Computed values

## cubic NiSc (space group Pm3̄m)
MACE-MPA-0 (a learned potential that was trained on PBE), at its own relaxed structure and not DFT's results
mean atomic volume: 16.0 A^3/atom
observed: volume 15.94 Å³/atom (diffraction)

## monoclinic Na₂B₈O₁₃ (space group P2₁/c)
GGA-PBE results
mean atomic volume: 11.2 A^3/atom
observed: volume 10.47 Å³/atom (diffraction)

## elpasolite BiAgCs₂Cl₆
PBE+D3 results
mean atomic volume: 31.5 A^3/atom
observed: volume 31.43 Å³/atom (293 K, diffraction)

## FeV2O4 (space group Fd-3m)
vdW-DF-cx results
mean atomic volume: 10.3 A^3/atom
observed: volume 10.79 Å³/atom (diffraction)

## B27 TiSi
vdW-DF2 results
mean atomic volume: 15.6 A^3/atom

## β-MnB
r2SCAN+D3 results
mean atomic volume: 8.2 A^3/atom
observed: volume 8.59 Å³/atom (300 K, diffraction)

## rock-salt CaO
HSE results
mean atomic volume: 13.8 A^3/atom
observed: volume 13.97 Å³/atom (293 K, diffraction)

## strontium hexaferrite (Fe₁₂SrO₁₉)
LDA results
mean atomic volume: 8.8 A^3/atom
observed: volume 10.39 Å³/atom (diffraction)

## rhombohedral V₂O₃
revPBE+D3 results
mean atomic volume: 9.6 A^3/atom
observed: volume 9.91 Å³/atom (diffraction)

## gamma′-Ni3Al (space group Pm-3m)
vdW-DF2 results
mean atomic volume: 12.1 A^3/atom

## cubic EuB₆ (space group Pm3̄m)
vdW-DF-cx results
mean atomic volume: 10.2 A^3/atom
observed: volume 10.51 Å³/atom (diffraction)

## diaspore (AlO₂H)
revPBE+D3 results
mean atomic volume: 7.4 A^3/atom
observed: volume 7.38 Å³/atom (diffraction)

## orthorhombic PbTlI₃ (space group Cmcm)
SCAN results
mean atomic volume: 41.5 A^3/atom
observed: volume 40.81 Å³/atom (diffraction)

## B2 CuSc
HSE results
mean atomic volume: 17.4 A^3/atom
observed: volume 17.26 Å³/atom (diffraction)

## C15 Rh₂Gd
RPBE results
mean atomic volume: 18.5 A^3/atom

## monoclinic Nb₃LiO₈ (space group P2₁/c)
r2SCAN0 results
mean atomic volume: 11.2 A^3/atom
observed: volume 11.40 Å³/atom (diffraction)